According to r2SCAN+SOC, a Pt dopant on a Ru site in tetragonal Nb4RuV (space group P4/mmm) (on 1 of 4 sublattice sites) has a mean density of states in a window of roughly ±0.4 eV centred on EF of 0.917 states/eV per atom.
According to PBEsol, neutral Cu on the Fe site in cubic CdCu3Fe4O12 (space group Im-3) (40-atom cell, chemical potentials of the pure elements) has an E_f of 2.29 eV.
According to SCAN, the (11-20) face of rhombohedral Pb3Se5Sn2 (space group R-3m) (thickness t = 8.5 Å) (remark: doubtful: it includes the strain energy of another functional's geometry) has a surface energy γ of 0.27 J/m².
At the LDA level, the (010) face of orthorhombic ordered Hg0.6Zn0.4Te (space group Imm2) (thickness t = 11.2 Å) shows an electron affinity of 4.44 eV.
According to PBEsol, the (11-20) face of trigonal CsRhSe2 (space group P-3m1) (thickness t = 9.7 Å) has an ionization potential (IP) of 3.05 eV.
According to HSE06, the (110) face of orthorhombic Ga4PtY (space group Cmcm) (thickness t = 12.2 Å) has a work function φ of 3.78 eV.
At the MS-B86bl level, a neutral Pd self-interstitial in monoclinic BaPd8Pt4 (space group C2/m) (cell size N_atoms = 26) shows a mean density of states in a window of roughly ±0.4 eV centred on EF of 1.069 states/eV per atom.
At the r2SCAN level, the (100) face of tetragonal As2Ga4NP (space group I-42m) (thickness t = 10.6 Å) shows a calculated E_gap of 0.52 eV.
At the LDA level, the (111) face of cubic Al3Zr (thickness t = 11.8 Å) (remark: doubtful: it includes the strain energy of another functional's geometry) shows a surface energy γ of 1.25 J/m².
As measured, undoped Ge2MnOS6Sr2 (P-421m) has a band gap of 3.2 eV (powder, diffuse reflectance). According to r2SCAN+rVV10, an In dopant on a Ge site in melilite-type Ge2MnOS6Sr2 (on 1 of 8 sublattice sites) (remark: not the ground state) has a calculated largest energy gap near the Fermi level of 1.671 eV and a calculated energy gap between occupied and unoccupied states of 0.000 eV.
At the PBEsol+DMFT level, the (100) surface of LaTiPt2Zn (space group I-4m2) (8.1 Å film) shows a largest screened d-shell local moment in the paramagnetic phase of 0.616 μB, a largest instantaneous d-shell magnetic moment of 1.703 μB and a quasiparticle mass renormalization of 1.259.
According to PBEsol, tetragonal Co2PtW (space group I-4m2) has a speed of sound (longitudinal, polycrystalline) of 5.410 km/s, a shear sound speed (polycrystalline) of 2.878 km/s and a ΘD (elastic) of 411.2 K.